Calculations on HfZrO4 in P-4m2 with HSE06 yield a calculated band gap of 5.97 eV.

With HSE06, we obtain for MgTiS3 in Cm, no. 8 a calculated band gap of 0.81 eV.

With HSE06@PBE, we obtain for cubic CsPbF3 in Pm-3m (+1.5% biaxial strain in the (001) plane, other dimensions held) a calculated band gap of 4.09 eV.

Calculations on Sn2HfZrO6 in P4/mmm with PBE0@PBE yield a calculated band gap of 3.42 eV.

With TASK, we obtain for PbHfO2S in P4/mmm, no. 123 (at 2.5 GPa) a calculated band gap of 2.36 eV.

Calculations on 2H-aluminum nitride (+1.2% uniaxial strain along [11-20]) with HSE06@PBE yield a calculated band gap of 5.29 eV. As measured, unstrained AlN (P63mc) has a band gap of 6.02 eV (298 K, direct).

Calculations on MoSTe in R3m (+3% biaxial strain in the (0001) plane, other dimensions held) with PBE0 yield a calculated band gap of 1.34 eV.

Calculations on zirconium monocarbide in F-43m, no. 216 (on the lattice of SnC) with GW (G0W0 from PBEsol) yield a calculated band gap of 0.51 eV.

Calculations on B2 PdMn in Pm-3m (+1.5% biaxial strain in the (110) plane) with LDA yield a calculated band gap of 0.00 eV. In experiments on unstrained PdMn (P4/mmm), the band gap is 0 eV (metallic, no gap).

With WC, we obtain for ordered CdS0.5Se0.5 in P-6m2, no. 187 (remark: doubtful: the gap is so narrow that the bands may be crossed or inverted) a calculated band gap of 0.09 eV.

Calculations on SnMoSe4 in P-6m2, no. 187 (on the lattice of SnMoS4) with LAK yield a calculated band gap of 0.00 eV.

With PW91, we obtain for GaAl2Sb2As in Imm2, no. 44 (+1% biaxial strain in the (001) plane) a calculated band gap of 0.40 eV.

With PBE0, we obtain for Bi2AuCuS4 in Pm, no. 6 (remark: doubtful: the step to a band edge, which was taken from another method's bands, may not hold here) a calculated band gap of 1.40 eV.

Calculations on an atomically thin sheet of WSeTe with HSE06 yield a calculated band gap of 1.82 eV.

Calculations on an atomically thin sheet of Ge2NBr with HSE06@PBE yield a calculated band gap of 1.22 eV.

Calculations on spinel ZnIn2O4 in Fd-3m with HSE06@PBE yield a calculated band gap of 2.64 eV.

With PBEsol, we obtain for Pb3HfSn2O9 in P4/mmm, no. 123 a calculated band gap of 1.99 eV.

With LDA, we obtain for LiTi3S6 in P-3m1 a calculated band gap of 0.00 eV.

With LDA, we obtain for NiAs-type nickel bismuthide (+1% uniaxial strain along [0001]) a calculated band gap of 0.00 eV. Measurements on unstrained NiBi (B8_1, P63/mmc) find a band gap of 0 eV (a metal, no gap).

With HSE06@PBE, we obtain for β-quartz germania in P6222, no. 180 a calculated band gap of 4.86 eV. Experimentally, GeO2 (rutile, P42/mnm) has a band gap of 4.68 eV.

With PBEsol, we obtain for Ge11C3 in Cm, no. 8 a calculated band gap of 0.00 eV.

Calculations on wurtzite AlP in P63mc with B3PW91 yield a calculated band gap of 3.30 eV. Measurements on AlP (F-43m) find a band gap of 2.45 eV (300 K, indirect absorption edge).

With optB88-vdW, we obtain for Sn4SiGe3 in Cm (+1.5% biaxial strain in the (001) plane) a calculated band gap of 0.00 eV.

With PBE0@PBE, we obtain for 3R-tungsten disulphide a calculated band gap of 2.02 eV. In the lab, it shows an optical gap of 2.07 eV (3R).